Experiment gives Ta (Im-3m) at ambient pressure a longitudinal speed of sound of 4.16 km/s (polycrystal), a transverse speed of sound of 2 km/s (293 K) and a Debye temperature of 231 K (calorimetric, low-temperature limit, normal state). Experiment gives Ta (bcc, Im-3m) at ambient pressure a C44 of 82 GPa (300 K, adiabatic). Experiment gives Ta (body-centered cubic, Im-3m) at ambient pressure a Poisson's ratio of 0.35.
Q: What does BLYP give for elemental tantalum (Ta) (Im-3m) (under an applied pressure of 2 GPa)?
A: The elastic modulus C44 is 52.91 GPa, the VRH Poisson's ratio is 0.378, the aggregate compressional wave velocity VP is 4.047 km s⁻¹, the shear sound speed (polycrystalline) is 1.790 km s⁻¹ and the Debye temperature ΘD from the average sound velocity is 226.8 K.

Task: estimate the LDA result for AuInSe2 (I4/mcm).
Answer: E_form 0.06 eV per atom